Q: What does r²SCAN give for Ca2Au3Ga in Cm, no. 8 (remark: metallic, and in good metals electrons carry most of the heat)?
A: The electronic thermal conductivity by Wiedemann Franz at 300 K is 23 W/(m K), the bulk over shear modulus is 3.56, the longitudinal sound speed is 3.25 km/s, the transverse sound speed is 1.47 km/s, the mean sound speed is 1.66 km/s, the Debye temperature is 177 K and the minimum lattice thermal conductivity is 0.44 W/(m K).

Measurements on SrPd2As2 (I4/mmm) find a Debye temperature of 298 K (ThCr2Si2-type, collapsed tetragonal, single crystal, calorimetric, low-temperature heat capacity).
Q: What does r²SCAN give for SrPd2As2 in I4/mmm, no. 139 (remark: metallic, and in good metals electrons carry most of the heat)?
A: The electronic thermal conductivity by Wiedemann Franz at 300 K is 24 W/(m K), the bulk over shear modulus is 2.40, the longitudinal sound speed is 4.32 km/s, the transverse sound speed is 2.24 km/s, the mean sound speed is 2.50 km/s, the Debye temperature is 275 K and the minimum lattice thermal conductivity is 0.67 W/(m K).

Task: estimate the r²SCAN result for Fe2Co in Cmmm, no. 65 (remark: metallic, and in good metals electrons carry most of the heat).
Answer: electronic thermal conductivity by Wiedemann Franz at 300 K (PBEsol) 230 W/(m K), bulk over shear modulus 1.85, longitudinal sound speed 6.41 km/s, transverse sound speed 3.60 km/s, mean sound speed 4.00 km/s, Debye temperature 529 K and minimum lattice thermal conductivity 1.5 W/(m K)

Task: estimate the r²SCAN+rVV10 result for HfTe4 in P4/mcc, no. 124 (remark: metallic, and in good metals electrons carry most of the heat).
Answer: electronic thermal conductivity by Wiedemann Franz at 300 K (r2SCAN) 9.3 W/(m K), bulk over shear modulus 1.29, longitudinal sound speed 3.01 km/s, transverse sound speed 1.86 km/s, mean sound speed 2.05 km/s, Debye temperature 193 K and minimum lattice thermal conductivity 0.38 W/(m K)

Task: estimate the r²SCAN result for Mg2RhAl4Ge2 in I4/mmm, no. 139 (remark: metallic, and in good metals electrons carry most of the heat).
Answer: electronic thermal conductivity by Wiedemann Franz at 300 K 26 W/(m K), bulk over shear modulus 1.92, longitudinal sound speed 5.91 km/s, transverse sound speed 3.28 km/s, mean sound speed 3.65 km/s, Debye temperature 416 K and minimum lattice thermal conductivity 1.0 W/(m K)

Task: estimate the r²SCAN result for YRu4B4 in I4_1/acd, no. 142 (remark: metallic, and in good metals electrons carry most of the heat).
Answer: electronic thermal conductivity by Wiedemann Franz at 300 K (PBEsol) 5.1 W/(m K), bulk over shear modulus 2.22, longitudinal sound speed 6.93 km/s, transverse sound speed 3.67 km/s, mean sound speed 4.11 km/s, Debye temperature 541 K and minimum lattice thermal conductivity 1.6 W/(m K)

Q: What does r²SCAN give for BaIr2B2 in I4/mmm (remark: metallic, and in good metals electrons carry most of the heat)?
A: The electronic thermal conductivity by Wiedemann Franz at 300 K is 26 W/(m K), the bulk over shear modulus is 1.64, the longitudinal sound speed is 4.43 km/s, the transverse sound speed is 2.57 km/s, the mean sound speed is 2.85 km/s, the Debye temperature is 325 K and the minimum lattice thermal conductivity is 0.78 W/(m K).

Q: What does r²SCAN give for Hf3TiC4 in Pm-3m, no. 221 (remark: metallic, and in good metals electrons carry most of the heat)?
A: The electronic thermal conductivity by Wiedemann Franz at 300 K is 38 W/(m K), the bulk over shear modulus is 1.28, the longitudinal sound speed is 6.76 km/s, the transverse sound speed is 4.18 km/s, the mean sound speed is 4.61 km/s, the Debye temperature is 600 K and the minimum lattice thermal conductivity is 1.6 W/(m K).

Task: estimate the r²SCAN result for Ti4InC2Se in P-6m2, no. 187 (remark: metallic, and in good metals electrons carry most of the heat).
Answer: electronic thermal conductivity by Wiedemann Franz at 300 K 42 W/(m K), bulk over shear modulus 1.31, longitudinal sound speed 7.11 km/s, transverse sound speed 4.37 km/s, mean sound speed 4.83 km/s, Debye temperature 593 K and minimum lattice thermal conductivity 1.5 W/(m K)

Task: estimate the r²SCAN result for NbRhPtZn in I-4m2, no. 119 (remark: metallic, and in good metals electrons carry most of the heat).
Answer: electronic thermal conductivity by Wiedemann Franz at 300 K 26 W/(m K), bulk over shear modulus 2.93, longitudinal sound speed 5.12 km/s, transverse sound speed 2.48 km/s, mean sound speed 2.79 km/s, Debye temperature 337 K and minimum lattice thermal conductivity 0.93 W/(m K)

Q: What does r²SCAN give for SrPd4Ag in F-43m, no. 216 (remark: metallic, and in good metals electrons carry most of the heat)?
A: The electronic thermal conductivity by Wiedemann Franz at 300 K is 34 W/(m K), the bulk over shear modulus is 3.22, the longitudinal sound speed is 4.05 km/s, the transverse sound speed is 1.90 km/s, the mean sound speed is 2.14 km/s, the Debye temperature is 241 K and the minimum lattice thermal conductivity is 0.63 W/(m K).

Q: What does r²SCAN give for Sc5SbSe4 in Immm, no. 71 (remark: metallic, and in good metals electrons carry most of the heat)?
A: The electronic thermal conductivity by Wiedemann Franz at 300 K is 13 W/(m K), the bulk over shear modulus is 1.87, the longitudinal sound speed is 5.26 km/s, the transverse sound speed is 2.94 km/s, the mean sound speed is 3.27 km/s, the Debye temperature is 351 K and the minimum lattice thermal conductivity is 0.80 W/(m K).

Task: estimate the r²SCAN result for HfSb in P2_13, no. 198 (remark: metallic, and in good metals electrons carry most of the heat).
Answer: electronic thermal conductivity by Wiedemann Franz at 300 K 34 W/(m K), bulk over shear modulus 1.97, longitudinal sound speed 4.17 km/s, transverse sound speed 2.30 km/s, mean sound speed 2.56 km/s, Debye temperature 271 K and minimum lattice thermal conductivity 0.62 W/(m K)

Q: What does r²SCAN give for ScHfRhZn in P4mm, no. 99 (remark: metallic, and in good metals electrons carry most of the heat)?
A: The electronic thermal conductivity by Wiedemann Franz at 300 K (PBEsol) is 15 W/(m K), the bulk over shear modulus is 2.83, the longitudinal sound speed is 4.31 km/s, the transverse sound speed is 2.11 km/s, the mean sound speed is 2.37 km/s, the Debye temperature is 272 K and the minimum lattice thermal conductivity is 0.70 W/(m K).

Task: estimate the r²SCAN result for Nb5Sb4 in I4/m (remark: metallic, and in good metals electrons carry most of the heat).
Answer: electronic thermal conductivity by Wiedemann Franz at 300 K 14 W/(m K), bulk over shear modulus 1.97, longitudinal sound speed 4.54 km/s, transverse sound speed 2.50 km/s, mean sound speed 2.78 km/s, Debye temperature 298 K and minimum lattice thermal conductivity 0.69 W/(m K)

Q: What does r²SCAN give for Hf3GeC2 in P6_3/mmc, no. 194 (remark: metallic, and in good metals electrons carry most of the heat)?
A: The electronic thermal conductivity by Wiedemann Franz at 300 K is 40 W/(m K), the bulk over shear modulus is 1.42, the longitudinal sound speed is 5.50 km/s, the transverse sound speed is 3.31 km/s, the mean sound speed is 3.66 km/s, the Debye temperature is 444 K and the minimum lattice thermal conductivity is 1.1 W/(m K).